When ordered Sr0.5Ca0.5Cd2Sb2(010) [C2/m] (4.7 Å slab) is calculated with DFT (PBEsol), the E_vac − E_CBM is 3.26 eV. When chalcopyrite AgAlS2(110) (9.9 Å slab) is calculated with PBEsol+D3(BJ), the E_vac − E_CBM is 4.06 eV. When a 2D sheet of GeBiSbTe4 [R3m] (1L) is calculated with rev-vdW-DF2 (remark: doubtful), the E_vac − E_CBM is 4.99 eV. We ran r2SCAN meta-GGA on the (010) surface of AlInGa4P4As2 [Cm] (17.8 Å film) and found that its E_vac − E_CBM is 4.35 eV. When a (110)-oriented film of BaS (~11 Å thick, outermost Ba replaced by Sr) is calculated with DFT (PBEsol), the E_vac − E_CBM is 2.54 eV. When a 2D sheet of ordered Sb2Se0.5S0.5Te2 is calculated with DFT (PBEsol) (remark: doubtful), the E_vac − E_CBM is 4.77 eV. When a (100) slab of YAP (YAlO3) (10.7 Å slab) is calculated with DFT (PBEsol), the E_vac − E_CBM is 2.75 eV. We ran DFT-LDA on a (11-20)-oriented film of K2PtC2 (~10 Å thick, indexed on the ordered crystal's axes) and found that its E_vac − E_CBM is 2.03 eV. We ran r2SCAN+rVV10 on a 2D sheet of CrSiTe3 [R-3] (layer count 2) and found that its E_vac − E_CBM is 4.57 eV. We ran HSE03 on wurtzite InP(10-10) (7.3 Å slab) and found that its E_vac − E_CBM is 3.80 eV. Experimentally, InP (zincblende, F-43m) has an electron affinity of 4.5 eV (298 K). When the (11-20) surface of α-GeTe [R3m] (8.4 Å film) is calculated with RPBE, the E_vac − E_CBM is 3.94 eV. Measurements on GeTe (R3m) find an electron affinity of 4.2 eV (2e+20 carriers per cm³, from Al-Al2O3-GeTe junction, tunnelling). We ran LAK on ordered In0.5Ga0.5S(100) [Pmn21] (5.7 Å slab) and found that its E_vac − E_CBM is 4.91 eV. We ran DFT (PBE) on a (010) film of BaSnS2 (about 12 Å thick, with Ca for the outermost Ba) and found that its E_vac − E_CBM is 2.71 eV. We ran PBEsol+D3 on the (110) surface of thortveitite-type In2Ge2O7 [C2/m] (5.3 Å film) and found that its E_vac − E_CBM is 5.85 eV. We ran HSE06@PBE on a 2D sheet of ordered W0.5Mo0.5S2 [Pm] (1L) and found that its E_vac − E_CBM is 3.61 eV. We ran DFT-LDA on ScCu2GaO4(11-20) [P-3m1] (6.2 Å slab) and found that its E_vac − E_CBM is 3.92 eV. When a sheet of 2H-MoTe2 [P63/mmc] (3 layers) is calculated with rev-vdW-DF2, the E_vac − E_CBM is 4.15 eV. In experiments on MoTe2 (P63/mmc), the electron affinity is 4.14 eV (film, 5.6 nm, UPS valence edge combined with the Tauc gap). When the (001) surface of beta-PtI2 [P21/c] (6.7 Å film) is calculated with HSE06@PBE, the E_vac − E_CBM is 5.22 eV. When SrCaOsH6(110) [F-43m] (5.2 Å slab) is calculated with r2SCAN meta-GGA, the E_vac − E_CBM is 1.47 eV. When a sheet of As2O3 [Fdd2] (1 layer) is calculated with r2SCAN+D3(BJ), the E_vac − E_CBM is 1.81 eV. We ran revPBE on MgSnBi2(11-20) [R3m] (4.8 Å slab) and found that its E_vac − E_CBM is 3.77 eV. When Sr3As4(010) [Fdd2] (4.4 Å slab) is calculated with r2SCAN meta-GGA, the E_vac − E_CBM is 2.17 eV. We ran DFT (PBEsol) on BiYO3(11-20) [P3m1] (7.5 Å slab) and found that its E_vac − E_CBM is 1.79 eV. We ran HSE06@PBE on a 2D sheet of orthorhombic GeS [Pnma] (1L) and found that its E_vac − E_CBM is 3.02 eV. Experiment gives GeS (Pnma) an electron affinity of 4.11 eV (photoemission ionisation energy minus band gap).